Computed values

Experimentally, SrIn2O4 (Pnma) has a static permittivity of 12.3 (polycrystal, 96.5% dense, microwave dielectric measurement). At the r2SCANh level, calcium ferrite-type strontium indate shows a static ε_r of 13. According to HSEsol, SnMgBi2O6 (R3) has a static ε_r of 30. At the r2SCAN+rVV10 level, In2TeS2 (I41md) shows a static ε_r of 8. At the HSE06 hybrid DFT level, ordered CuGa0.5Al0.5S2 (I-4) shows a static ε_r of 8. At the B3LYP level, Y2ScN3 (C2/m) shows a static ε_r of 90. At the r2SCANh level, YBiO3 (R3c) shows a static ε_r of 18. Experimentally, BiSbO4 (C2/c) has a static permittivity of 19.3 (powder, microwave dielectric measurement). According to r2SCANh, kyawthuite (bismuth antimonate) has a static ε_r of 19. According to r2SCAN+U, with HSE06's ε∞, Cr4MnMgO8 (F-43m) has a static ε_r of 9. At the HSEsol level, GaZn2AgS4 (I-42m) shows a static ε_r of 8. According to r2SCAN+U, with HSE06's ε∞, V2ScO6 (Cm) has a static ε_r of 29. At the r2SCAN meta-GGA level, Nb3Li3TeO12 (R3) shows a static ε_r of 44.